Simulation summary

## Ga$_3$PAsSb (#44)
PET-OMAD-S (machine-learned potential) results
elastic Debye temperature θ$_D$: 301.8 K

## wurtzite CdO (#186), +1.5% biaxial strain parallel to (10-10)
DFT (LDA) results
remark: without LO-TO splitting
ω$_{max}$(Γ): 454 cm-1
experiment: unstrained CdO (rocksalt, Fm-3m): highest zone-centre phonon = 262 cm⁻¹ (infrared measurements)

## MnCu$_4$Se$_4$ (#121), pressure: 4 GPa
DFT-HSE06 results
total magnetic moment per atom: 0.35 μB/atom

## PdNbSi (#189)
MACE-MPA-0 (machine-learned potential) results
K$_0$: 193 GPa

## AgCuIn2Te4 (I-4, #82), at 4 GPa
DFT-HSE06 results
theoretical electronic band gap: 1.20 eV

## AlInZn$_3$Se$_5$S (#146)
DFT-r2SCAN results
heat of formation: -0.86 eV/atom

## Sc2RuIr (P4/mmm)
DFT-PBEsol results
cell volume per atom: 16.0 Å^3/atom

## TiHf$_2$C$_3$ (#139)
WC results
mean density of states in a window of roughly ±0.2 eV centred on E$_F$: 0.141 states/eV per atom

## Ca4La4IrRu (I4/mmm)
DFT-PBEsol results
cell volume per atom: 34.9 Å^3/atom

## trigonal silver fulminate (AgNCO) (#148)
DFT-r2SCAN results
remark: doubtful: two programs disagree under PBEsol
lattice parameter a: 15.57 Å
experiment: a = 15.427, c = 5.726 Å (trigonal, single crystal, X-ray diffraction)

## ZnO (F-43m), +1.2% uniaxial strain along [001]
mBEEF results
cell volume per atom: 12.1 Å^3/atom
experiment: unstrained ZnO (P63mc): volume = 11.90 Å³/atom (293 K, diffraction)

## ordered Sr$_{0.75}$Ca$_{0.25}$O (#215)
DFT-PBEsol results
speed of sound (longitudinal, polycrystalline): 4.881 km/s
shear sound speed (polycrystalline): 2.016 km/s
elastic Debye temperature θ$_D$: 249.4 K

## MnPSe4 (P-1)
r2SCAN+rVV10 results
mean density of states in a window of roughly ±0.4 eV centred on E$_F$: 0.272 states/eV per atom
spin polarization P close to the Fermi level: 9.13 %
maximum phonon frequency at Γ (simulation cell): 374.3 cm-1
largest local magnetic moment (spin contribution): 2.998 μ_B

## In2Ga5AlAs8 (P3m1)
DFT-PBEsol results
Hill-averaged shear modulus G$_H$: 34.99 GPa
aggregate Young's modulus Y (VRH): 88.79 GPa
elastic stiffness coefficient c$_{11}$: 114.1 GPa
elastic stiffness coefficient c$_{12}$: 43.69 GPa
elastic stiffness coefficient c$_{13}$: 30.93 GPa
elastic stiffness coefficient c$_{33}$: 137.5 GPa

## Mg$_5$CaSe$_6$ (#12)
DFT-r2SCAN results
heat of formation: -1.59 eV/atom

## ordered SrCaMgAs$_{1.5}$P$_{0.5}$ (#8)
DFT-r2SCAN results
directional harmonic mean hole mass ⟨1/m$_h$*⟩⁻¹: 0.385 m_0
maximum phonon frequency at Γ (simulation cell): 305.8 cm-1
energy relative to the composition-weighted average of SrCaMgP$_2$ and SrCaMgAs$_2$ in their Cmc21 forms: 1.928 meV/atom

## Mn2InAl (P4/mmm)
AM05 results
mean density of states in a window of roughly ±0.2 eV centred on E$_F$: 0.444 states/eV per atom
⟨v$_F$⟩: 4.030 10⁵ m/s
spin polarization P close to the Fermi level: -25.06 %
largest local magnetic moment (spin contribution): 2.402 μ_B

## Ti$_3$VC$_2$N$_2$ (#123)
DFT-r2SCAN results
theoretical electronic band gap: 0.00 eV

## Ga$_2$PdRuTi$_2$ (#187), pressure: 12 GPa
DFT-HSE06 results
remark: without LO-TO splitting
ω$_{max}$(Γ): 347 cm-1

## ordered PbSe$_{0.5}$Te$_{0.5}$ (#25), under uniaxial strain of +0.8% in the [010] direction
DFT-HSE06 results
lowest optical phonon frequency at Γ (imaginary shown as negative): -51.14 cm-1

## ordered In$_{0.75}$Al$_{0.25}$P (#25)
DFT-r2SCAN results
ρ: 4.230 g/cc
average nearest-neighbor distance: 2.462 Å
lattice parameter a: 4.095 Å
b: 8.201 Å
c-axis length: 5.790 Å
average distance from the P site to its 4 nearest neighbors: 2.511 Å

## CaGeIn$_4$Se$_8$ (#160)
DFT-PBEsol results
cell volume per atom: 27.2 Å^3/atom

## InCd$_2$AgO$_4$ (#121)
HISS results
theoretical electronic band gap: 1.59 eV

## Hf$_2$AlY$_3$N$_4$ (#8)
PET-OMAD-S (machine-learned potential) results
remark: doubtful: it includes the strain energy of another functional's geometry
heat of formation: -1.39 eV/atom